Calculated properties

## TeSeO4 [Pmmn]
rev-vdW-DF2 results
a: 6.781 Å
unit-cell parameter b: 6.878 Å
unit-cell parameter c: 3.977 Å
crystal density: 4.844 g/cm3
nearest-neighbor distance averaged over all atoms: 1.822 Å
observed: TeSeO4 (Cc): density = 4.927 g/cm³ (X-ray diffraction)

## C8H10N14O4 [P-1], -1% (001) biaxial strain
HSE06+D3 results
a: 5.318 Å
unit-cell parameter b: 6.791 Å
unit-cell parameter c: 10.56 Å
crystal density: 1.720 g/cm3
nearest-neighbor distance averaged over all atoms: 1.176 Å
shortest H–neighbor distance in the first coordination shell: 1.015 Å

## TiMn2Se6 [P-3m1], at 3 GPa
r2SCAN+rVV10 results
a: 3.520 Å
unit-cell parameter c: 16.74 Å
crystal density: 5.839 g/cm3
nearest-neighbor distance averaged over all atoms: 2.487 Å
shortest Ti–neighbor distance in the first coordination shell: 2.537 Å
d_max from Ti to its first coordination shell: 2.537 Å

## Co3PdPt2 [Amm2], spin-restricted
DFT-PBEsol results
a: 4.245 Å
unit-cell parameter b: 2.638 Å
unit-cell parameter c: 13.44 Å
crystal density: 14.86 g/cm3
nearest-neighbor distance averaged over all atoms: 2.522 Å

## triclinic Mg2V2O7, +1.5% (001) biaxial strain
hybrid DFT (HSE06) results
a: 4.995 Å
unit-cell parameter b: 5.508 Å
unit-cell parameter c: 10.54 Å
crystal density: 3.215 g/cm3
nearest-neighbor distance averaged over all atoms: 1.750 Å
shortest O–neighbor distance in the first coordination shell: 1.618 Å
observed: Mg2V2O7 (triclinic, P-1): a = 4.93, b = 5.42, c = 10.679 Å (powder XRD, on the paper's own axes); unstrained Mg2V2O7 (triclinic, P-1): density = 3.26 g/cm³ (calculated from X-ray cell)

## SnS2 [R-3m]
HSE06+D3 results
a: 3.649 Å
unit-cell parameter c: 18.49 Å
crystal density: 4.273 g/cm3
nearest-neighbor distance averaged over all atoms: 2.557 Å
shortest S–neighbor distance in the first coordination shell: 2.557 Å
d_max from S to its first coordination shell: 2.557 Å
observed: SnS2 (berndtite, P-3m1): density = 4.5 g/cm³ (synthetic)

## C8H6S2 [P2_1/c], +0.75% uniaxial deformation along [001]
HSE06+D3 results
a: 8.479 Å
unit-cell parameter b: 5.814 Å
unit-cell parameter c: 8.240 Å
crystal density: 1.443 g/cm3
nearest-neighbor distance averaged over all atoms: 1.195 Å
shortest H–neighbor distance in the first coordination shell: 1.079 Å
observed: C8H6S2 (P21/c): a = 7.734, b = 5.729, c = 8.933 Å (single crystal, 133 K, single-crystal X-ray diffraction, on the paper's own axes)

## Si4CSn3 [Cm], at 1.5 GPa
DFT (r2SCAN) results
a: 12.78 Å
unit-cell parameter b: 3.907 Å
unit-cell parameter c: 6.926 Å
crystal density: 4.670 g/cm3
nearest-neighbor distance averaged over all atoms: 2.235 Å
shortest C–neighbor distance in the first coordination shell: 1.897 Å